Simulation summary

AuLi2 (Pnma) by DFT-PBEsol => calculated bandgap energy 0.00 eV
WPt2Al4 (R-3m) by DFT-HSE06 => calculated bandgap energy 0.00 eV
BaGeAs2O8 (C2/m) by DFT-r2SCAN => calculated bandgap energy 3.73 eV
γ-SeO2 (Pmc21) by TASK => calculated bandgap energy 4.61 eV
In4GaN5 (I-4) by r²SCAN+D4 => calculated bandgap energy 0.22 eV; vs experiment: Ga0.2In0.8N (alloy, P63mc): band gap 0.98 eV (film, 10 K, photoluminescence)
MgZnSe2 (Cm) by LC-ωPBE => calculated bandgap energy 7.38 eV
La2Sc3GaN6 (Pm) by GW (G0W0@r²SCAN) => calculated bandgap energy 0.68 eV
Ti5Al2C3 MAX phase by MS-PBEl => calculated bandgap energy 0.00 eV
C6H4ClNO (P21), under 1.5 GPa pressure by r²SCAN+D4 => calculated bandgap energy 1.08 eV
LuFe2CoC (P4/mmm) by DFT-HSE06 => calculated bandgap energy 0.00 eV
tetragonal tungsten bronze K3Li2Nb5O15 (P4/mbm) by DFT-PBEsol => calculated bandgap energy 1.75 eV; vs experiment: K3Li2Nb5O15 (P4bm): band gap 3.2 eV (298 K)
Mg2MnCl6 (C2/m), collinear AFM, moments changing sign from one (010) plane to the next by DFT-HSE06 => calculated bandgap energy 5.01 eV
Li2HfF6 (P-31m), at 9 GPa by vdW-DF3-opt2 => calculated bandgap energy 7.71 eV
zinc-blende CdS (F-43m), +3% uniaxial strain along [110], other dimensions held by PBE0 => calculated bandgap energy 2.51 eV; vs experiment: unstrained CdS (cubic, F-43m): band gap 2.5 eV (direct)
ZrSeTe (I212121) by evGW0@r²SCAN => calculated bandgap energy 2.31 eV
CoPd2 (Immm), +1.5% (001) biaxial strain by PBEsol+DMFT => calculated bandgap energy 0.00 eV
36H-SiC (P3m1), +2.25% shear strain between [0001] and [11-20] by GFN1-xTB (tight binding) => calculated bandgap energy 2.12 eV; vs experiment: unstrained SiC (2H): band gap 3.33 eV (low temperature)
Nb6Cr7 (R-3m) by PBEsol+DMFT => calculated bandgap energy 0.00 eV
alpha-Mg2C3, under 3 GPa pressure by DFT-HSE06 => calculated bandgap energy 2.43 eV
VMo2 (I4/mmm) by PBEsol+DMFT => calculated bandgap energy 0.00 eV
SO3 (P21/c), +3% (001) biaxial strain by DD-RSH-CAM => calculated bandgap energy 10.66 eV
Eu2H3Cl (P-3m1) by HISS => calculated bandgap energy 1.81 eV
EuPt5 (P6/mmm) by v2-sregTM => calculated bandgap energy 0.00 eV
Ta2O5 (C2/m), +0.8% uniaxial strain along [001] by GW (G0W0@HSE06) => calculated bandgap energy 5.58 eV; vs experiment: unstrained Ta2O5 (phase not stated): band gap 3.9 eV
AgCuMgSiSe4 (I-4) by SCAN0 => calculated bandgap energy 2.71 eV
thortveitite-type Mg2As2O7 (C2/m) by DFT-HSE06 => calculated bandgap energy 5.39 eV
Rh2TiGe (Fm-3m) by DFT (LDA) => calculated bandgap energy 0.00 eV
CdHg4SeTe4 (Imm2) by r²SCANh (remark: doubtful: the k-mesh, or the interpolation on it, may be too coarse) => calculated bandgap energy 0.15 eV
Ba2OTe (P4/nmm), (001)-plane biaxial strain: -3%, cell clamped out of plane by DFT-PBEsol => calculated bandgap energy 1.55 eV; vs experiment: unstrained Ba2OTe (P4/nmm): optical gap 3.0 eV (approximate value)
AsInPbCl6 (P312) by r²SCAN0 => calculated bandgap energy 3.72 eV
PO2 (P21/c) by rMGGAC => calculated bandgap energy 5.55 eV
HfMnCrO6 (P312), constrained to the TiMnCrO6 lattice by DFT-PBEsol => calculated bandgap energy 0.00 eV